Compound; Space group; Case; Method; Calculated band gap [eV]; experiment
Cu4In3ScO8; P2/m; -; GGA-PBEsol; 0.6; -
Ca4PSbO; I4mm; +0.8% biaxial strain in the (001) plane; GGA-PBE; 1.2; -
A15 Zr3Au; Pm-3n; -; RPBE; 0.0; band gap 0 eV (a metal, no gap)
spinel CdAl2O4; -; -; PBE0@PBE; 5.1; -